First-principles data

PET-MAD-S 1.6 (machine-learned potential) run on Ag2CdSiSe4 in I-4 finished: frequency of the lowest Γ-point optical mode (negative values denote imaginary frequencies) = 19.25 1/cm
r2SCAN run on HfTiV2O8 in C222, #21 finished: maximum local spin moment = 0.848 μB
optB88-vdW run on Zn2AsBr in R3m, #160, +1.5% [0001]/[1-100] shear strain finished: energy relative to the unstrained structure = 0.138 meV/atom, shearing stress = 0.085 GPa
PBE run on RhNiAuZn in F-43m, #216 finished: electronic density of states near the Fermi level (within about 0.2 eV) = 1.031 states/eV per atom, Fermi velocity averaged over the Fermi surface = 1.851 10⁵ m/s, degree of spin polarisation around EF = -62.97 %, maximum local spin moment = 0.500 μB
WC run on TaMoN2 in P-6m2 (remark: doubtful: it includes the strain energy of another functional's geometry) finished: formation energy per atom = -0.85 eV per atom
PBEsol run on Sc5In2GaN8 in Cm, #8, -0.75% strain applied along the [100] axis finished: a-axis lattice constant = 20.70 Å, unit-cell parameter b = 3.186 Å, lattice constant c = 5.508 Å, ρ = 5.844 g/cm^3, mean nearest-neighbor separation = 2.211 Å, distance from nitrogen to the closest atom in its first coordination shell = 2.167 Å
PBE run on HfZrO4 in P4/mmm, at 4 GPa finished: average volume per atom = 10.8 Å³ per atom
PBEsol run on Zn3O4 in Fd-3m finished: ρ = 5.817 g/cm^3, mean nearest-neighbor separation = 1.968 Å, a-axis lattice constant = 8.407 Å, average distance from the Zn site to its first coordination shell = 2.011 Å
r2SCAN run on Mg4HfSiO8 in C2/m, #12 (remark: doubtful: it includes the strain energy of another functional's geometry) finished: formation energy per atom = -3.12 eV per atom
PBEsol run on Sc2InGaO6 in R3, #146, biaxially strained by -2.25% in the (0001) plane, cell otherwise fixed (remark: doubtful) finished: hole effective mass mh* harmonically averaged over directions = 2.005 m0, energy relative to the unstrained structure = 19.13 meV/atom
PET-OMAD-S (machine-learned potential) run on NbAs in Fm-3m, #225 finished: average volume per atom = 17.9 Å³ per atom; vs measured: NbAs (I41md): volume = 17.39 Å³/atom (diffraction)
PET-MAD-S 1.6 (machine-learned potential) run on ScPb2SbS6 in Fm-3m, #225 finished: frequency of the lowest Γ-point optical mode (negative values denote imaginary frequencies) = -173.5 1/cm
r2SCAN run on BaSi2 in R-3m finished: ρ = 4.046 g/cm^3, mean nearest-neighbor separation = 2.737 Å, a-axis lattice constant = 4.024 Å, lattice constant c = 33.98 Å, ⟨d⟩ from the Ba site to its 7 NNs = 3.375 Å; vs measured: BaSi2 (orthorhombic BaSi2 type, Pnma): density = 3.54 g/cm³
optB88-vdW run on WReS2Se2 in R3m, #160 finished: formation energy per atom = -0.53 eV per atom
SevenNet-0 (machine-learned potential) run on MnTe in P6_3/mmc, #194, +2.4% equibiaxial strain in (0001) finished: average volume per atom = 24.4 Å³ per atom; vs measured: unstrained MnTe (Fm-3m): volume = 26.73 Å³/atom (diffraction)
PBE run on A15 V3Ga in Pm-3n finished: electronic density of states near the Fermi level (within about 0.2 eV) = 1.836 states/eV per atom, maximum local spin moment = 0.000 μB
PBE run on CdSiN2 in P3m1, #156 (remark: doubtful) finished: isotropic shear modulus μ (Hill approximation) = 61.25 GPa, polycrystalline Young's modulus (Hill) = 159.5 GPa, c11 = 200.3 GPa, c12 = 87.14 GPa, c13 = 77.31 GPa, c33 = 352.9 GPa
PBEsol run on gamma-CuBr in F-43m, +2% uniaxial strain along [111] (remark: without LO-TO splitting) finished: highest phonon wavenumber at q = 0 (without LO–TO splitting) = 146 1/cm; vs measured: unstrained CuBr (F-43m): highest zone-centre phonon = 135 cm⁻¹ (77 K, inelastic neutron scattering)
SevenNet-l3i5 (machine-learned potential) run on TiMo2NbCo8 in P3m1, #156 finished: c44 = 51.23 GPa
PBEsol run on GaBP2 in Ima2, #46 finished: electron band mass = 0.34 m0
PBEsol run on SnSiO4 in C2, #5 finished: average volume per atom = 18.1 Å³ per atom
LDA run on FeBN2 in P-3m1, at 8 GPa finished: average volume per atom = 8.4 Å³ per atom
GLLB-SC run on Si2GeO6 in C222, #21, -0.8% strain applied along the [100] axis finished: calculated band gap Eg = 7.79 eV
MACE-MPA-0 (machine-learned potential) run on Cd4S3Se in Pmm2, #25, biaxially strained by +1.6% in the (001) plane, cell otherwise fixed finished: frequency of the lowest Γ-point optical mode (negative values denote imaginary frequencies) = 40.50 1/cm
PBEsol run on Ga5P2As2Sb in Cm, #8, -1.5% equibiaxial strain in (001) (remark: doubtful) finished: electron band mass = 0.06 m0
r2SCAN run on Ba2STe in R-3m, -1.5% biaxial strain in the (0001) plane finished: a-axis lattice constant = 4.679 Å, lattice constant c = 23.78 Å, ρ = 4.798 g/cm^3, mean nearest-neighbor separation = 3.301 Å, distance from sulfur to the closest atom in its first coordination shell = 3.248 Å, distance from sulfur to the furthest atom in its first coordination sphere = 3.248 Å
vdW-DF run on h-BN in P6_3/mmc, #194, -1.5% equibiaxial strain in (0001) finished: calculated smallest valence-to-conduction band gap at the same k-point = 3.759 eV; vs measured: BN (hexagonal layered, P63/mmc): smallest direct gap = 6.36 eV (film, 300 K, photocurrent excitation spectroscopy)
PBEsol run on IrCo2 in P3m1, #156 finished: net magnetic moment μ = 0.00 μB/atom
PET-OMat-S+D3(BJ) (machine-learned potential) run on Al3As2Sb in I-4m2 finished: average volume per atom = 24.8 Å³ per atom
MACE-MPA-0 (machine-learned potential) run on NaBiTi2O6 in C2/m, #12 finished: average volume per atom = 15.9 Å³ per atom
GFN1-xTB (tight binding) run on SiGe in P3m1, #156 finished: K0 = 77 GPa
LDA run on simple cubic As finished: average volume per atom = 19.8 Å³ per atom; vs measured: As (R-3m): volume = 21.53 Å³/atom (diffraction)